DFT results

Crystal	Space group	expt.	Method	Result
Cu₃Hg₂Be₂Ga₃Te₁₀	C2, No. 5	-	HSE06 hybrid DFT	theoretical least direct gap 1.35 eV; theoretical band gap with spin-orbit coupling 1.11 eV
YAl₃S₆	R3, No. 146	-	r2SCANh	theoretical least direct gap 3.48 eV; theoretical band gap with spin-orbit coupling 3.19 eV; density 3.15 g/cm³; energy above competing phases 117 meV/atom
YVO4	I41/amd	optical gap = 3.78 eV (at an unstated temperature, by optical absorption, on a single crystal)	HSE06 hybrid DFT	theoretical least direct gap 4.49 eV
YCu₂ScTeSe₃	P3m1, No. 156	-	HSE06 hybrid DFT	theoretical least direct gap 1.84 eV; density 5.47 g/cm³
Al₁₀C₃N₆	R3m, No. 160	-	HSE06 hybrid DFT	theoretical least direct gap 1.81 eV
CsBa3HfTa2O9(BO3)	P4bm	-	HSE06 hybrid DFT	theoretical least direct gap 3.05 eV
Li₂CuPO₄	P3₂21, No. 154	-	HSE06 hybrid DFT	theoretical least direct gap 4.47 eV; density 3.28 g/cm³; energy above competing phases 66 meV/atom
Mg₇Ni₄V₄O₁₇	P1̄, No. 2	-	HSE06 hybrid DFT	theoretical least direct gap 3.05 eV; density 4.69 g/cm³
Rb2HfO3	Cmcm	-	r2SCAN+rVV10	theoretical least direct gap 4.27 eV
TlLaS2	R-3m	-	HSE06 hybrid DFT	theoretical least direct gap 3.19 eV; theoretical band gap with spin-orbit coupling 2.57 eV
Mg3Cd2S5	I-4m2	-	HSE06 hybrid DFT	theoretical least direct gap 3.14 eV; theoretical band gap with spin-orbit coupling 3.12 eV
RbGeON	Ima2	-	HSE06 hybrid DFT	theoretical least direct gap 3.87 eV; theoretical band gap with spin-orbit coupling 3.84 eV; density 4.88 g/cm³; energy above competing phases 134 meV/atom
stannite CuZn2InS4	I-42m	-	HSE06 hybrid DFT	theoretical least direct gap 2.06 eV; theoretical band gap with spin-orbit coupling 2.05 eV; density 4.38 g/cm³; energy above competing phases 3 meV/atom
Tl₂Mg₂S₃	R3̄m, No. 166	-	HSE06 hybrid DFT	theoretical least direct gap 2.91 eV; theoretical band gap with spin-orbit coupling 1.73 eV
K₂TiO₂(O₂)	Cmcm, No. 63	-	HSE06 hybrid DFT	theoretical least direct gap 4.16 eV; density 3.02 g/cm³; energy above competing phases 104 meV/atom
In(CN₂)F	Cmmm, No. 65	-	HSE06 hybrid DFT	theoretical least direct gap 2.47 eV; theoretical band gap with spin-orbit coupling 2.23 eV